| compound | symmetry | system | theory | remark | result | experimental value |
|---|---|---|---|---|---|---|
| AgAl | Pm, monoclinic | +1.5% biaxial strain in the (001) plane | r2SCAN | - | longest distance from Ag to its first shell of neighbours 2.979 Å; strain normal to the (001) plane -1.451 % | - |
| WTi3Si2V2 | Pm, monoclinic | - | PBEsol | - | energy of formation -0.2 eV per atom | - |
| NaY2FeO6 | R-3, rhombohedral | - | PBE0 | - | largest spin moment on one atom 2.684 μB | - |
| Cd3SeTe2 | P-3m1 | - | PBE | - | density of states within about 0.2 eV of the Fermi level 0.333 states/eV per atom | - |
| ordered Hf0.5Ti0.5O2 | Pnc2, orthorhombic | - | PBE | - | mean electron mass 1.97 electron masses | - |
| RbMnSbO4 | Pnma | - | PBE+U | - | volume 21 Å³ per atom | - |
| Ta2O5 | Pmmn, orthorhombic | -3% uniaxial strain along [001] | PBE | - | mean electron mass 0.38 electron masses | - |
| VO2(R) | - | -2% uniaxial strain along [001] | PBEsol | - | lattice constant a 4.580 Å; lattice constant c 2.759 Å; density 4.759 g/cm³; mean distance to the nearest neighbour 1.903 Å; shortest distance from O to its first shell of neighbours 1.903 Å; longest distance from O to its first shell of neighbours 1.927 Å | unstrained VO2 (C4 (rutile type), P42/mnm): density = 4.65 g/cm³; unstrained VO2 (VO2 (R), rutile, P42/mnm): a = 4.53, c = 2.869 Å (polycrystal) |
| RuNbO4 | Cmmm | +3.6% uniaxial strain along [100] | MACE-MPA-0 (machine-learned potential) | - | volume 12 Å³ per atom | - |
| YAl3B4N8 | Pmm2, orthorhombic | - | PBE+D3(BJ) | - | volume 11 Å³ per atom | - |
| Cd2HgS3 | P3m1, trigonal | +2% biaxial strain in the (0001) plane, other dimensions held | PET-OMAD-S (machine-learned potential) | - | lowest optical phonon at the zone centre (negative if imaginary) 27.88 cm⁻¹ | - |
| AuSbS2 | R3m, rhombohedral | - | r2SCAN | - | volume 25 Å³ per atom | - |
| MnO | P4_2/mmc, tetragonal | - | PBE | not the ground state | net moment 1.7 μB per atom | - |
| ordered Na0.5K0.5HS | Pccm, orthorhombic | on the lattice of NaAgH2S2 | PBE | - | mean electron mass 0.45 electron masses | - |
| La3Y3TaNbS14 | P1 | - | MACE-MPA-0 (machine-learned potential) | - | shear modulus (Hill average) 22.70 GPa; Young's modulus (Hill average) 59.80 GPa; Poisson's ratio (Hill average) 0.317; longitudinal speed of sound in a polycrystal 4.366 km/s; transverse speed of sound in a polycrystal 2.260 km/s; elastic Debye temperature 261.6 K | - |
| WMoSe4 | P-3m1 | -1.5% biaxial strain in the (0001) plane | HSE06@PBE | - | calculated smallest direct gap 2.094 eV | unstrained WMoSe4 (alloy, P63/mmc): smallest direct gap = 1.56 eV (optical absorption at room temperature) |
| Hf2MoMnAl2 | Amm2 | - | PBE | - | lattice constant a 8.612 Å; lattice constant b 5.247 Å; lattice constant c 8.907 Å; density 9.272 g/cm³; mean distance to the nearest neighbour 2.693 Å; shortest distance from Mo to its first shell of neighbours 2.512 Å | - |
| LiCoMn2O6 | C2/m | - | PBE+U | - | lattice constant a 12.88 Å; lattice constant b 2.883 Å; lattice constant c 5.815 Å; β of the conventional cell 105.6 ° | - |
| YGaO3 | R-3c, rhombohedral | - | r2SCAN | - | calculated smallest direct gap 4.349 eV | - |
| GeC | - | two-dimensional (2D) nanosheet, +1.6% uniaxial strain along a shortest lattice vector | PBEsol | - | lowest optical phonon at the zone centre (negative if imaginary) 287.4 cm⁻¹ | - |
| Zr3O | R-3c | - | PW91 | doubtful: it includes the strain energy of another functional's geometry | energy of formation -1.4 eV per atom | - |
| TiSn2SSe5 | P3m1, trigonal | +1.5% uniaxial strain along [11-20] | PBE+D3(BJ) | - | volume 24 Å³ per atom | - |
| antiperovskite Y3InC | - | +1.2% biaxial strain in the (110) plane | r2SCAN | - | lowest optical phonon at the zone centre (negative if imaginary) 92.68 cm⁻¹ | - |
| RuPdZnPb | P4mm | -1.6% biaxial strain in the (001) plane | PBEsol | - | volume 16 Å³ per atom | - |